First-principles data

AM05 gives CrMoO6 (space group P2_1/m) (-2.25% biaxial strain parallel to (001), zero out-of-plane strain) a hole effective mass (harmonic mean over directions) of 1.654 m_e.
r2SCAN+rVV10 predicts that PbSi2CGe2 (space group P3m1) has a density of states within about 0.2 eV of the Fermi energy of 0.218 states/eV per atom.
GW (G0W0@PBE) gives ScInN2 (space group R-3m) (+3% biaxial strain in the (10-10) plane) a calculated minimum vertical band gap of 2.765 eV.
MACE-MPA-0 (machine-learned potential) gives cubic AlSb (same cell size and shape as GaSb) a longitudinal wave velocity of the polycrystalline aggregate of 4.608 km/s, a transverse wave speed cT in a polycrystalline solid of 2.460 km/s and a Debye temperature (elastic) of 263.8 K. When unstrained AlSb (F-43m) is measured, the longitudinal speed of sound is 4.91 km/s, the transverse speed of sound is 2.84 km/s and the Debye temperature is 292 K (referred to 0 K).
LAK predicts that Mg7V (space group I4/mmm) (+2.4% (110) biaxial strain) has a density of states within about 0.4 eV of the Fermi energy of 0.448 states/eV per atom and a maximum local spin moment of 2.800 Bohr magnetons.
GGA-PBE predicts that SnRuSe4 (space group Cmmm) has a density of states within about 0.4 eV of the Fermi energy of 0.867 states/eV per atom.
DFT-LDA predicts that Cr2AlBi (space group P2_1) (+1% (001) biaxial strain) has a maximum distance from Bi to its first-shell neighbors of 3.233 Å and an ε⊥ (normal to the (001) plane) of -1.044 %.
GGA-PBEsol gives dyscrasite (Ag3Sb) (space group Pmm2) a density of states within about 0.2 eV of the Fermi energy of 0.278 states/eV per atom and a mean Fermi speed of 9.293 10⁵ m/s.
WC gives MgZnO2 (space group P3m1) (ε_[0001] = -1.6%, uniaxial) a calculated Eg of 1.65 eV. Experiment gives Mg0.5Zn0.5O (alloy) a band gap of 4.5 eV (film, metastable solid solution).
r²SCAN gives Sn2GeSi5 (space group Pm) (+3% (100) biaxial strain) an average volume per atom of 24.9 Å3/atom.
GGA-PBEsol gives GaB2Sb3 (space group Cc) an enthalpy of formation of 0.29 eV atom⁻¹.
PET-OMat-S (machine-learned potential) predicts that chalcopyrite AgInSe2 (-2% (001) biaxial strain) has an average volume per atom of 28.6 Å3/atom. Measurements on unstrained AgInSe2 (I-42d) find a volume of 27.00 Å³/atom (diffraction).
rVV10 gives Ta2Mo2SeTe7 (space group Pm) (+1.5% biaxial strain in the (001) plane) a calculated Eg of 0.00 eV.
GGA-PBEsol predicts that AgCoAsCl (space group R3m) has a conduction-band effective mass of 0.52 m_e.
HSE gives InScAl2O6 (space group I-42m) a calculated Eg of 3.18 eV.
GGA-PBEsol predicts that InAlO3 (space group Pm-3m) has an average volume per atom of 9.9 Å3/atom.
PET-OMAD-S (machine-learned potential) gives Ge9Si (space group R3m) (-2.4% (0001) biaxial strain) an average volume per atom of 21.7 Å3/atom.
GGA-PBEsol gives NaCuHfSe3 (space group Pnma) a maximum distance from Se to its first-shell neighbors of 2.977 Å.
r2SCAN0 predicts that ZrTiO4 (space group F-43m) has a calculated Eg of 6.79 eV. When ZrTiO4 (alloy, Pbcn) is measured, the band gap is 3.65 eV (diffuse reflectance at room temperature).
GGA-PBEsol predicts that CaSO4 (space group Cmcm) (remark: doubtful) has a hole effective mass (harmonic mean over directions) of 2.551 m_e.
GGA-PBE predicts that rhombohedral Al4C3 (-1.6% (0001) biaxial strain) has an average volume per atom of 11.3 Å3/atom. In the lab, unstrained Al4C3 (R-3m) shows a volume of 11.42 Å³/atom (diffraction).
r²SCAN gives Ni2AuSn (space group Fm-3m) an elastic constant C44 of 69.02 GPa and a Poisson's ratio (Hill) of 0.417.
SCAN gives MoVS2Se2 (space group P-6m2) (-1.2% (0001) biaxial strain) a maximum local spin moment of 1.069 Bohr magnetons.
WC predicts that Ta5WN3 (space group Cm) has a density of states within about 0.2 eV of the Fermi energy of 0.459 states/eV per atom.